Calculated properties

In2Si2O7(110) slab (space group C2/m), 5.2 Å slab | PBE+D3(BJ) | calculated E_gap 2.06 eV
InVC2(11-20) slab (space group R3m), 10.2 Å slab | HSEsol | calculated E_gap 0.98 eV
BaSi2 (space group P6/mmm), (11-20) surface, 6.2 Å film | DFT-PBEsol | calculated E_gap 0.00 eV [expt.: bulk BaSi2 (Pnma): band gap = 1.24 eV (diffuse reflectance)]
AlInO3 (space group R3c) | DFT-HSE06 | calculated E_gap 4.28 eV
ordered Ni2Ge0.5Si0.5(010) slab (space group Pmn2_1), 10.0 Å slab | DFT-r2SCAN | calculated E_gap 0.00 eV
Cs2PtC2 (space group P-3m1) | DFT-r2SCAN | calculated E_gap 1.28 eV
cubic InN | HSEsol | calculated E_gap 0.44 eV [expt.: band gap = 0.61 eV (zincblende, direct)]
Pt5CdAs (space group P4/mmm) | DFT-PBE | calculated E_gap 0.00 eV
GaAlO3 (space group R3c), (11-20) surface, 7.3 Å film | GLLB-SC | calculated E_gap 4.98 eV [expt.: GaAlO3 (alloy, R-3c): band gap = 6.45 eV (film, XPS energy-loss onset)]
YIn2AlO6 (space group R3) | HSE06@PBE | calculated E_gap 3.90 eV
TlBiSeTe(11-20) slab (space group R3m), 4.3 Å slab | HSEsol | calculated E_gap 1.75 eV
In2Te5 (space group Cmc21) | HSE06@PBE | calculated E_gap 1.07 eV
MgZn2S2Se(11-20) slab (space group P3m1), 7.9 Å slab | PW91 | calculated E_gap 2.71 eV
NaAgClBr(11-20) slab (space group R3m), 6.2 Å slab | DFT-HSE06 | calculated E_gap 3.87 eV
Sc2Se2Te (space group R3m), sheet, 3 layers | DFT (LDA) (remark: doubtful: the gap is so narrow that the bands may be crossed or inverted) | calculated E_gap 0.10 eV
TaP(11-20) slab (space group P-6m2), 6.6 Å slab | DFT-PBEsol | calculated E_gap 0.00 eV [expt.: bulk TaP (I41md): band gap = 0 eV (metallic, no gap)]
ordered Al0.25In0.75N (space group P6_3mc) | DFT-HSE06 | calculated E_gap 1.66 eV
hexagonal diamond (C), (10-10) slab, H-capped slab of thickness 10.8 Å | HSEsol | calculated E_gap 2.76 eV [expt.: bulk C (diamond, Fd-3m): band gap = 5.6 eV (0 K)]
Mg3BeO4 (space group Cm) | HSE06@PBE | calculated E_gap 5.38 eV
Mg3ICl5 (space group P31m) | HSE06@PBE | calculated E_gap 5.88 eV
TaVO5 (space group P2/m) | DFT-HSE06 | calculated E_gap 2.23 eV
Ni4As3Bi (space group Imm2) | DFT (LDA) | calculated E_gap 0.00 eV
1T-HfSe2, atomically thin sheet, 3-layer-thick film | HSE06@PBE | calculated E_gap 1.16 eV [expt.: bulk HfSe2 (P-3m1): band gap = 1.1 eV]
InCl (space group Cmcm) | DFT-PBEsol | calculated E_gap 0.72 eV
NaZnAs (space group P4/nmm) | PBE+D3(BJ) | calculated E_gap 0.50 eV
ordered In0.5Ga0.5Te0.75S0.25 (space group R3m) | PBE+D3(BJ) | calculated E_gap 0.44 eV
MgCdZnO3(11-20) slab (space group P3m1), 9.4 Å slab | DFT-PBE | calculated E_gap 0.84 eV
AuCu, (110) film, about 10 Å thick, with Ga for the outermost Au | DFT-PBE | calculated E_gap 0.00 eV
TaV3Zr4C4N4 (space group P3m1) | DFT-PBEsol | calculated E_gap 0.00 eV
CrOCl (space group Pmmn), atomically thin sheet, 1L nanosheet | rev-vdW-DF2 | calculated E_gap 0.67 eV [expt.: bulk CrOCl (Pmmn): band gap = 3.2 eV]
PdSb2(001) slab (space group C2/c), 9.0 Å slab | DFT-PBEsol | calculated E_gap 0.00 eV [expt.: bulk PdSb2 (Pa-3): band gap = 0 eV (a metal, no gap)]
ordered InP0.8As0.2 (space group Imm2) | PBE0@PBE | calculated E_gap 1.44 eV